crystal & symmetry & case & functional & remark & volume [Å³ per atom] & expt. \\
\hline
HfSnSe2Te2 & C2/m & - & PET-MAD-S 1.6 (machine-learned potential) & doubtful: it relaxed to a cell whose proportions differ from the given one's by over 8% & 30.7 & - \\
VCr7 & Pm-3 & - & GGA-PBEsol & - & 11.5 & - \\
SbBr3 & P-1 & - & HSE06+D3(BJ) & - & 34.3 & SbBr3 (P212121): volume 34.39 Å³/atom (diffraction) \\
BaMgCu$_{2}$P$_{2}$ & P$\bar{3}$m1, trigonal & ε$_{biax}$ = -1% in the (11$\bar{2}$0) plane & HSE12s & - & 18.6 & - \\
Al$_{4}$NPAs$_{2}$ & P$\bar{4}$2m, tetragonal & - & GGA-PBEsol & - & 18.4 & - \\
Ga$_{2}$Al$_{2}$P$_{3}$Sb & C2, monoclinic & - & GFN1-xTB (tight binding) & - & 22.8 & - \\
Cs$_{2}$KCo$_{3}$Se$_{6}$ & C2/m, monoclinic & ε$_{biax}$ = +2.4% in the (100) plane & HSE & - & 23.5 & - \\
ZrNbSi2As2 & P4mm & - & r2SCAN+SOC & - & 17.1 & - \\
Mg2Pd3Sb & P-3m1 & -2.4% biaxial strain in the (0001) plane & PET-MAD-S 1.6 (machine-learned potential) & - & 16.2 & - \\
Al$_{2}$NP & R3m, rhombohedral & at 2.5 GPa & PBEsol+D3(BJ) & - & 14.3 & - \\
F & R$\bar{3}$m, rhombohedral & at 1 GPa & HSE06+D3 & doubtful: two programs disagree under rVV10 & 14.2 & - \\
MgHg$_{2}$ZnTe$_{4}$ & I$\bar{4}$2m, tetragonal & - & HSE & - & 33.3 & - \\